First-principles data

PBE run on YAu₃ (space group #59) finished: ΔEf = -0.73 eV/atom
optB86b-vdW run on cadmoindite (CdIn₂S₄) finished: average volume per atom = 23.3 A^3/atom [experimental value: volume = 22.48 Å³/atom (diffraction)]
HSE06+D3 run on Rb₂Zn₃(SeO₃)₄ (space group #14) finished: calculated band gap = 5.69 eV
BLYP run on rock-salt RbCl (space group Fm-3m) finished: ΔEf = -2.06 eV/atom [experimental value: formation enthalpy = -435.4 kJ/mol, or -2.256 eV/atom (298 K)]
r2SCAN+D3 run on CsLaP₄O₁₂ (space group #4) finished: average volume per atom = 16.3 A^3/atom [experimental value: volume = 16.23 Å³/atom (293 K, diffraction)]
RPBE run on CsSc(SeO₃)₂ (space group #62) (remark: it relaxed far from the starting structure) finished: cell parameter a = 18.509 angstrom, unit-cell parameter b = 5.739 angstrom, c = 7.494 angstrom [experimental value: a = 17.48, b = 5.604, c = 6.992 Å (298 K, diffraction, on the paper's own axes)]
r2SCAN run on rhombohedral SbI₃ finished: energy of cohesion = 1.96 eV/atom [experimental value: cohesive energy = 1.73 eV per atom (heats of formation)]
r2SCANh run on Li₂In₂GeS₆ (space group #9) finished: average volume per atom = 22.9 A^3/atom [experimental value: volume = 22.29 Å³/atom (296 K, diffraction)]
PET-OMat (a learned potential that was trained on PBE), at its own relaxed structure and not DFT's run on L21 Fe₂MnSi finished: average volume per atom = 10.8 A^3/atom [experimental value: volume = 10.92 Å³/atom (diffraction)]
r2SCAN run on orthorhombic Co₂Si finished: net magnetic moment μ = 0.51 μB/atom
B3LYP run on antifluorite Na₂S finished: ΔEf = -1.32 eV/atom [experimental value: formation enthalpy = -89.8 kcal/mol (291 K)]
rev-vdW-DF2 run on BiMn₂O₅ (space group #55) finished: elastic tensor component C33 = 275 GPa, elastic tensor component C44 = 80.3 GPa, elastic tensor component C66 = 68.6 GPa
r2SCAN+U run on monoclinic CePO₄ finished: K0 = 119 GPa [experimental value: bulk modulus = 121 GPa (polycrystal)]
PET-MAD, harmonic, on a structure that the potential relaxed and DFT didn't run on TiS3 (space group P21/m) (remark: without LO-TO splitting) finished: highest phonon wavenumber at q = 0 (without LO–TO splitting) = 578 1/cm [experimental value: highest zone-centre phonon = 559 cm⁻¹ (Ag diatomic S-S stretch, Raman)]
vdW-DF-cx run on gamma-CuBr finished: K0 = 51 GPa [experimental value: bulk modulus = 36.6 GPa (powder, high-pressure neutron diffraction)]
RPBE run on BaFe₁₂O₁₉ (space group #194) (remark: the highest of several in any direction) finished: ωLO(Γ) = 571 1/cm
HSE06+D3 run on dioptase (CuSiO₃·H₂O) finished: calculated minimum direct band gap = 4.37 eV [experimental value: band gap = 3.8 eV (rhombohedral dioptase, hexahydrate, powder, 300 K, UV-VIS reflectance)]
rVV10 run on Nb₂SnC MAX phase (space group #194) finished: average volume per atom = 16.4 A^3/atom
HSE06 run on BaGa₄Se₇ (space group #7) finished: calculated minimum direct band gap = 2.57 eV [experimental value: band gap = 2.64 eV]
r2SCAN run on scheelite-type EuWO₄ finished: ΔEf = -2.86 eV/atom
PBE+D3 run on witherite (BaCO₃) (space group #62) finished: average volume per atom = 15.3 A^3/atom [experimental value: volume = 15.23 Å³/atom (298 K, diffraction)]
B3LYP run on rock-salt NaBr finished: cell parameter a = 6.054 angstrom [experimental value: a = 5.97 Å]
MS2 run on β-Ga₂O₃ (space group #12) finished: average volume per atom = 10.6 A^3/atom [experimental value: volume = 10.44 Å³/atom (273 K, diffraction)]
PBEsol run on In₆S₇ (space group #11) finished: calculated band gap = 0.06 eV [experimental value: band gap = 0.64 eV (single crystal, electrical conductivity and Hall coefficient against temperature)]
an optimally tuned hybrid with spin-orbit coupling run on monoclinic GeP, based on the r²SCAN-rVV10 crystal structure finished: calculated minimum direct band gap = 1.25 eV [experimental value: band gap = 0.9 eV]
r2SCAN+D3 run on TmPO₄ (space group #141) finished: K0 = 169 GPa [experimental value: bulk modulus = 144 GPa (zircon, 300 K, high-pressure XRD)]
LAK run on NiPS₃ (space group #12) finished: calculated minimum direct band gap = 2.11 eV [experimental value: band gap = 1.6 eV]
PBE run on cubic SrF₂ finished: high-frequency relative permittivity = 2.22 [experimental value: electronic permittivity = 2.07 (fluorite)]
LAK run on tolbachite (CuCl2) (space group C2/m) finished: cell parameter a = 7.119 angstrom, unit-cell parameter b = 3.334 angstrom, c = 6.687 angstrom, angle between the a and c axes = 121.12 degrees [experimental value: a = 6.897, b = 3.296, c = 6.816 Å (monoclinic layered, 293 K, x-ray powder diffraction, on the paper's own axes)]
rev-vdW-DF2 run on Mn₃Sn (space group #194) (remark: in its own antiferromagnetic order) finished: net magnetic moment μ = 0.00 μB/atom
PBE0 run on Sr₂InNbO₆ (space group #14) finished: cell parameter a = 5.716 angstrom, unit-cell parameter b = 5.758 angstrom, c = 9.918 angstrom, angle between the a and c axes = 125.27 degrees [experimental value: a = 5.733, b = 5.748 Å (X-ray powder diffraction, on the paper's own axes)]
LAK run on hexagonal WC (space group P-6m2) finished: K0 = 395 GPa [experimental value: bulk modulus = 384 GPa (WC type)]